We ran r²SCAN on tetragonal Ca2AsF [I-42d] and found that its density is 3.29 g/cm³ and its cohesive energy is 4.18 eV/atom. When orthorhombic TlBiPd2O6 [Cccm] is calculated with r²SCAN+rVV10, the net moment is 0.00 μB/atom. Measurements on NaTaO3 (Pnma) find a volume of 12.54 Å³/atom (diffraction). When cubic NaTaO3 [Im-3] is calculated with r²SCAN, the volume is 11.8 Å³/atom. We ran HSE06 on monoclinic Ca2PbHfO6 [P2_1/c] and found that its computed least direct gap is 4.21 eV. We ran PBEsol on UIrPtAlSi [P4/nmm] and found that its energy to lift an f electron into the empty bands, in the Hubbard-I limit is 3.1 eV. When orthorhombic YMnFe [Imma] is calculated with the learned potential PET-OMATPES (at r²SCAN's structures), the formation energy by a learned potential is 0.049 eV per atom, the height by a learned potential above the mixture, or above the other try is 85 meV per atom and the pressure by a learned potential at DFT's cell is -0.4 GPa. We ran r²SCAN fit to orders on AlV2S4 [I41md] (transition: Néel) and found that its Curie-Weiss temperature by the fit to orders is 98 K, its magnon bandwidth by the fit to orders is 166 meV and its magnon speed by the fit to orders is 16.3 km/s. When cubic KYSe2 [Fd-3m] is calculated with r²SCAN, the energy of formation is -2.02 eV/atom. We ran PBE on cubic CaPt [Pm-3m] and found that its bulk modulus is 72 GPa. We ran PBE on tetragonal BaLa2CrTe5 [I4/mcm] and found that its density is 6.08 g/cm³, its energy above competing phases is 109 meV/atom, its cohesive energy is 4.18 eV/atom and its states at Fermi level is 0.55 per eV per atom. When monoclinic LiAl(CN2)2 [C2/m] is calculated with r²SCAN, the volume is 9.8 Å³/atom. We ran PBEsol on ErS2 [P21/c] (remark: 4f levels left out) and found that its computed least direct gap is 0.89 eV.